DFT results

[DFT (LDA)] KLiHgF6 (P312, #149) (remark: without LO-TO splitting): highest optical phonon frequency at Γ = 462 cm^-1
[DFT-r2SCAN] Sc6InN7 (Immm, #71) (remark: without LO-TO splitting): highest optical phonon frequency at Γ = 657 cm^-1
[HSE06+D3(BJ)] C2H3AgClN (P21/m), at 4.5 GPa (remark: without LO-TO splitting): highest optical phonon frequency at Γ = 3173 cm^-1
[MACE-MPA-0 (machine-learned potential)] NbTaCr (Imma, #74) (remark: without LO-TO splitting): highest optical phonon frequency at Γ = 224 cm^-1
[DFT-PBEsol] Ga2Te3 (Cc) (remark: without LO-TO splitting): highest optical phonon frequency at Γ = 232 cm^-1
[PET-OMAD-S (machine-learned potential)] Al3InPAsSb2 (Amm2, #38), cell parameters taken from Al3GaPAsSb2 (remark: without LO-TO splitting): highest optical phonon frequency at Γ = 410 cm^-1
[DFT-r2SCAN] ordered Cs0.4Li0.6At (C2/m, #12), ε_biax = +3.6% in the (100) plane, all other strains zero (remark: without LO-TO splitting): highest optical phonon frequency at Γ = 270 cm^-1
[DFT-PBEsol] In2Au2Sn (P-3m1, #164) (remark: without LO-TO splitting): highest optical phonon frequency at Γ = 134 cm^-1
[DFT-PBEsol] NbRu2Ni (P4/mmm, #123) (remark: without LO-TO splitting): highest optical phonon frequency at Γ = 234 cm^-1
[vdW-DF3-opt1] MgRh3B (Pm-3m) (remark: without LO-TO splitting): highest optical phonon frequency at Γ = 591 cm^-1
[DFT-PBEsol] SrInClBr2 (P21/m, #11), ε_biax = +2.4% in the (001) plane, all other strains zero (remark: without LO-TO splitting): highest optical phonon frequency at Γ = 175 cm^-1
[DFT-PBEsol] NbWSi2C4 (P3m1, #156) (remark: without LO-TO splitting): highest optical phonon frequency at Γ = 807 cm^-1
[PET-OMat-S (machine-learned potential)] Pb2Mg2STe2Se (Amm2, #38) (remark: without LO-TO splitting): highest optical phonon frequency at Γ = 274 cm^-1
[MACE-MPA-0 (machine-learned potential)] Rb2HOCl (P21/m, #11) (remark: without LO-TO splitting): highest optical phonon frequency at Γ = 3648 cm^-1
[DFT-r2SCAN] Cs6OTe2 (Fm-3m, #225) (remark: without LO-TO splitting): highest optical phonon frequency at Γ = 246 cm^-1
[DFT-r2SCAN] RbCu3S2 (C2/m, #12) (remark: without LO-TO splitting): highest optical phonon frequency at Γ = 323 cm^-1
[DFT-r2SCAN] VMo2Mn (F-43m, #216) (remark: without LO-TO splitting): highest optical phonon frequency at Γ = 262 cm^-1
[PET-OMat-S (machine-learned potential)] Rb2Au2HfS4 (C222, #21) (remark: without LO-TO splitting): highest optical phonon frequency at Γ = 353 cm^-1
[DFT-r2SCAN] GeZr3O8 (I-42m, #121) (remark: without LO-TO splitting): highest optical phonon frequency at Γ = 763 cm^-1
[DFT-PBEsol] NaMgBN2 (I-4m2, #119), ε_[001] = -1.5%, uniaxial (remark: without LO-TO splitting): highest optical phonon frequency at Γ = 1688 cm^-1
[PET-MAD-S 1.6+D3(BJ) (machine-learned potential)] Sn3Pb2Si3 (P3m1), +1% biaxial strain in the (10-10) plane (remark: without LO-TO splitting): highest optical phonon frequency at Γ = 326 cm^-1
[SevenNet-l3i5 (machine-learned potential)] YCu2Zn3 (P6/mmm, #191) (remark: without LO-TO splitting): highest optical phonon frequency at Γ = 245 cm^-1
[optPBE-vdW] In3BSbAs3 (Amm2) (remark: without LO-TO splitting): highest optical phonon frequency at Γ = 474 cm^-1
[DFT-r2SCAN] ZrNiAs (P63/mmc, #194) (remark: without LO-TO splitting): highest optical phonon frequency at Γ = 334 cm^-1
[DFT-r2SCAN] HfRuIrAl (F-43m, #216) (remark: without LO-TO splitting): highest optical phonon frequency at Γ = 283 cm^-1
[DFT-HSE06] CsCl-type LaAg (Pm-3m, #221) (remark: without LO-TO splitting): highest optical phonon frequency at Γ = 97 cm^-1
[DFT-PBEsol] CsCl-type CoSi, -1.5% equibiaxial strain in (001) (remark: without LO-TO splitting): highest optical phonon frequency at Γ = 286 cm^-1 [measured: unstrained CoSi (P213): highest zone-centre phonon 420 cm⁻¹ (single crystal, infrared reflectivity)]
[PET-OMat-S (machine-learned potential)] La2Co2AlSi (P4mm) (remark: without LO-TO splitting): highest optical phonon frequency at Γ = 346 cm^-1
[DFT-PBEsol] cubic ZrN (remark: without LO-TO splitting): highest optical phonon frequency at Γ = 501 cm^-1
[DFT (LDA)] La2OS2 (Ibam, #72) (remark: without LO-TO splitting): highest optical phonon frequency at Γ = 492 cm^-1
[EAM (force field)] Ta2W3Ti2 (R-3m, #166) (remark: without LO-TO splitting): highest optical phonon frequency at Γ = 255 cm^-1
[SevenNet-0+D3(BJ) (machine-learned potential)] Y4O4I3Br (Cm, #8) (remark: without LO-TO splitting): highest optical phonon frequency at Γ = 485 cm^-1